crystal & space group & theory & result & experimental value \\
\hline
Cu1 Ti2 & No. 139 & r2SCAN & Ti 3d PDOS per atom integrated over occupied states 3.0; occupied Ti 3d band center relative to the Fermi level -1.46 eV; Cu 3d PDOS per atom integrated over occupied states 9.7; occupied Cu 3d band center relative to the Fermi level -3.55 eV & - \\
Se1 Si3 Te4 Y8 & No. 166 & r2SCAN+rVV10 & orbital-resolved DOS at EF for Y 4d (eV⁻¹ per Y atom) 0.44; orbital-resolved DOS at EF for Si 3p (eV⁻¹ per Si atom) 0.087; orbital-resolved DOS at EF for Te 5s (eV⁻¹ per Te atom) 0.002; orbital-resolved DOS at EF for Te 5p (eV⁻¹ per Te atom) 0.064; orbital-resolved DOS at EF for Se 4p (eV⁻¹ per Se atom) 0.037 & - \\
Au2 Ga1 In1 Sr1 & No. 119 & r2SCAN & imaginary part of the interband dielectric function at 3 eV 5.5; imaginary part of the interband dielectric function at 5 eV 5.3 & - \\
Ni8 Zn1 & No. 139 & r2SCAN & saturation magnetization 0.57 T; P(EF) -71 % & - \\
Ca2LaZn2In2 & R-3m & r2SCAN & La 5d PDOS per atom integrated over occupied states 2.3; occupied La 5d band center relative to the Fermi level -1.95 eV; La 4f PDOS per atom integrated over occupied states 0.1; occupied La 4f band center relative to the Fermi level -1.29 eV; Zn 3d PDOS per atom integrated over occupied states 10; occupied Zn 3d band center relative to the Fermi level -7.43 eV & - \\
Al7 Y3 Zn2 & No. 166 & r2SCAN & L* (CIELAB colour) 83; a* 0.00; yellowness (b*) 1; CIE 1976 a,b chroma 1 & - \\
Rb3TlCl6 & P21/c & r2SCAN+rVV10 & electron effective mass me* along the c direction 0.84 m_e; electron effective mass along [010] 0.99 m_e; effective electron mass along a* 1.7 m_e & - \\
C11H10O5 & P21 & r2SCAN+rVV10 shifted to the HSE06 gap & refractive index at 589 nm in a direction 24° from the a axis 1.52; refractive index (589 nm, 34° from c) 1.89; refractive index along the b axis at 589 nm 2.03 & - \\
F6 K4 Zn1 & No. 167 & r2SCAN & hole effective mass in the ab plane 20 m_e; c-axis hole mass mh,c 16 m_e & - \\
B2 La3 Li1 O8 & No. 164 & r2SCAN & hole effective mass in the ab plane 4.4 m_e; c-axis hole mass mh,c 1.7 m_e & - \\
Ag2 Bi2 Ca1 & No. 63 & r2SCAN+rVV10 & volume per atom 25 Å³ per atom & - \\
Ir2 Sc1 & No. 194 & r2SCAN & volume per atom 17 Å³ per atom & Ir2 Sc1 (Fd-3m): volume = 16.53 Å³/atom (diffraction) \\